Within HSE06, AlRuO3 in R32 is found to have a calculated direct gap Eg^dir of 1.92 eV and a calculated fundamental gap including spin–orbit effects of 1.49 eV.
Na6WN4 in P63mc was studied in r²SCANh, where its calculated direct gap Eg^dir equals 2.74 eV, its calculated fundamental gap including spin–orbit effects equals 2.74 eV, its D_calc equals 3.91 g/cm^3 and its E_hull (compound itself excluded from the hull) equals -44 meV per atom.
Within HSE06, vaterite-type DyBO3 in C2/c (remark: 4f levels left out) is found to have a calculated direct gap Eg^dir of 7.27 eV.
Pb2ZrO6 in P21/c was studied in HSE06, where its calculated direct gap Eg^dir equals 1.54 eV and its calculated fundamental gap including spin–orbit effects equals 1.57 eV.
ZnWN2 in R3m was studied in HSE06, where its calculated direct gap Eg^dir equals 2.50 eV and its calculated fundamental gap including spin–orbit effects equals 0.36 eV.
ordered Sn0.125Ge0.5Si0.375 in P-43m was studied in r2SCAN, where its calculated direct gap Eg^dir equals 0.50 eV.
Within HSE06, Li2CdGeSe4 in Pmn21 is found to have a calculated direct gap Eg^dir of 2.51 eV and a calculated fundamental gap including spin–orbit effects of 2.40 eV. Experimentally, Li2CdGeSe4 (Pna21) has a band gap of 2.5 eV (powder, diffuse reflectance). Experimentally, Li2CdGeSe4 (orthorhombic) has a band gap of 2.5 eV.
KBC6H2 in C2/m was studied in HSE06, where its calculated direct gap Eg^dir equals 1.27 eV.
Li7Ag2As3 in P63cm was studied in HSE06, where its calculated direct gap Eg^dir equals 0.26 eV and its calculated fundamental gap including spin–orbit effects equals 0.19 eV.
Within HSE06, LiInGeSe4 in I-4 is found to have a calculated direct gap Eg^dir of 2.87 eV and a calculated fundamental gap including spin–orbit effects of 2.76 eV.
InGaSb2 in Pna21 was studied in HSE06, where its calculated direct gap Eg^dir equals 0.59 eV and its calculated fundamental gap including spin–orbit effects equals 0.33 eV. In the lab, Ga0.5In0.5Sb (alloy, F-43m) shows a band gap of 0.43 eV.
Within HSE06, CsMgSb in P4/nmm is found to have a calculated direct gap Eg^dir of 1.43 eV and a calculated fundamental gap including spin–orbit effects of 1.11 eV.
Within HSE06, Ag2BeSnTe4 in I-42m is found to have a calculated direct gap Eg^dir of 0.31 eV.
MgAl2SnN4 in Pc was studied in HSE06, where its calculated direct gap Eg^dir equals 3.49 eV and its calculated fundamental gap including spin–orbit effects equals 3.49 eV.
Li2ZnGe5 in I-42d was studied in HSE06, where its calculated direct gap Eg^dir equals 1.24 eV and its calculated fundamental gap including spin–orbit effects equals 0.52 eV.
Li4UO5 in I4/m was studied in HSE06, where its calculated direct gap Eg^dir equals 4.11 eV and its calculated fundamental gap including spin–orbit effects equals 3.62 eV.
Mg2BeO3 in C2/c was studied in HSE06, where its calculated direct gap Eg^dir equals 5.79 eV, its D_calc equals 2.97 g/cm^3 and its E_hull (compound itself excluded from the hull) equals 121 meV per atom.
CaZrN2 in C2/c was studied in HSE06, where its calculated direct gap Eg^dir equals 1.28 eV and its calculated fundamental gap including spin–orbit effects equals 1.26 eV.
Within r²SCANh, CdSiAs2 in Pna21 is found to have a calculated direct gap Eg^dir of 1.74 eV, a D_calc of 5.05 g/cm^3 and an E_hull (compound itself excluded from the hull) of -48 meV per atom. When CdSiAs2 (chalcopyrite, I-42d) is measured, the band gap is 1.55 eV (298 K, direct) and the density is 5.12 g/cm³ (X-ray density, X-ray diffraction).
CsLi2AlO3 in Ama2 was studied in r2SCAN, where its calculated direct gap Eg^dir equals 4.67 eV.
Within HSE06, PbSnS2 in Pm is found to have a calculated direct gap Eg^dir of 1.45 eV.
ordered AlSb0.5As0.5 in I-42d was studied in HSE06, where its calculated direct gap Eg^dir equals 1.83 eV and its calculated fundamental gap including spin–orbit effects equals 1.68 eV.
Within HSE06, YCuMg3S5 in C2/m is found to have a calculated direct gap Eg^dir of 2.74 eV.
Within r2SCAN, MgIn2S4 in Pnma is found to have a calculated direct gap Eg^dir of 1.41 eV.
Zr2GeO6 in P321 was studied in HSE06, where its calculated direct gap Eg^dir equals 5.15 eV.
Within HSE06, BaSr5V2O8(AsO4)2 in P-1 is found to have a calculated direct gap Eg^dir of 5.63 eV.
Within HSE06, Cu3Zn2SbO6 in C2/m is found to have a calculated direct gap Eg^dir of 1.96 eV, a calculated fundamental gap including spin–orbit effects of 1.94 eV, a D_calc of 6.15 g/cm^3 and an E_hull (compound itself excluded from the hull) of -16 meV per atom.
Mg7Ge9O24 in P1 was studied in HSE06, where its calculated direct gap Eg^dir equals 3.69 eV.
KSrCaYTe4 in R3m was studied in HSE06, where its calculated direct gap Eg^dir equals 1.19 eV and its calculated fundamental gap including spin–orbit effects equals 0.55 eV.
SrZnOTe in P63mc was studied in HSEsol, where its calculated direct gap Eg^dir equals 2.85 eV, its calculated fundamental gap including spin–orbit effects equals 2.55 eV, its D_calc equals 5.40 g/cm^3 and its E_hull (compound itself excluded from the hull) equals 11 meV per atom.
Within HSE06, SrAl2S4 in Fddd is found to have a calculated direct gap Eg^dir of 4.85 eV.
ZnAlPS in R3m was studied in HSE06+D3, where its calculated direct gap Eg^dir equals 3.22 eV, its D_calc equals 3.31 g/cm^3 and its E_hull (compound itself excluded from the hull) equals -5 meV per atom.